Calculated properties

Sr2RhCdN (space group P4/mmm), ε_[001] = -1%, uniaxial by GGA-PBEsol => computed band gap 0.00 eV
silver sulfide (Ag2S) (space group C2/m), in the unit cell of In2S by r²SCAN => computed band gap 0.00 eV [expt.: unstrained Ag2S (P21/c): band gap 1.0 eV (300 K)]
boron triiodide (BI3) (space group P63/m), pressurized to 8 GPa by B3LYP => computed band gap 3.06 eV
Sb3AuO6 (space group P2/m) by r²SCAN => computed band gap 0.42 eV
Cd4SSeTe2 (space group I-42m) by GGA-PBEsol => computed band gap 0.45 eV
RhCuO3 (space group C2/m) by r²SCAN => computed band gap 0.00 eV
Cd3N2 (space group R-3c) by vdW-DF-cx => computed band gap 0.00 eV
LiTaOsSn (space group F-43m) by GGA-PBEsol => computed band gap 0.59 eV
ScFe2Ga4 (space group I4/mmm), pressurized to 8 GPa by GGA-PBEsol => computed band gap 0.00 eV
Pd6SbTe2 (space group I4mm), pressurized to 2.5 GPa by HSE => computed band gap 0.00 eV
Hf2Sn3S6Se4 (space group P3m1) by r²SCANh => computed band gap 1.48 eV
C32H22Br2O2 (space group P-1) by HISS => computed band gap 4.11 eV
BaSrAu2S2H2 (space group P4mm), in the unit cell of BaSrAu2S2F2 by HSE => computed band gap 1.46 eV
Ir2Ni (space group Fmmm) by r²SCAN => computed band gap 0.00 eV
SbTeO (space group I4/mmm) by HSE => computed band gap 0.00 eV
Ba2PbZr3O9 (space group C2), under biaxial strain of +1.2% in the (100) plane by HSE => computed band gap 4.72 eV
Pt2HgSn4 (space group R-3m) by GGA-PBEsol => computed band gap 0.00 eV
rutile tantalum dioxide, under biaxial strain of -1.2% in the (110) plane by r²SCAN => computed band gap 0.00 eV [expt.: TaO2 (P42/mnm): band gap 0.3 eV (film, spectroscopic ellipsometry)]
Al2WO6 (space group P-31m) by DFT-LDA => computed band gap 2.49 eV
IrAuCu4 (space group Pmmm) by HSE => computed band gap 0.00 eV
YCo2NiGa4 (space group R-3m), ε_[0001] = -0.5%, uniaxial by HISS => computed band gap 0.00 eV
C6FI2N3O6 (space group C2), ε_[001] = -1%, uniaxial by HSE06+D3 => computed band gap 3.11 eV
PtSi4 (space group Ccce), pressurized to 5 GPa by HSE => computed band gap 0.00 eV
C3H5N3O8 (space group Cmc21), pressurized to 8 GPa by r²SCAN+D4 => computed band gap 3.91 eV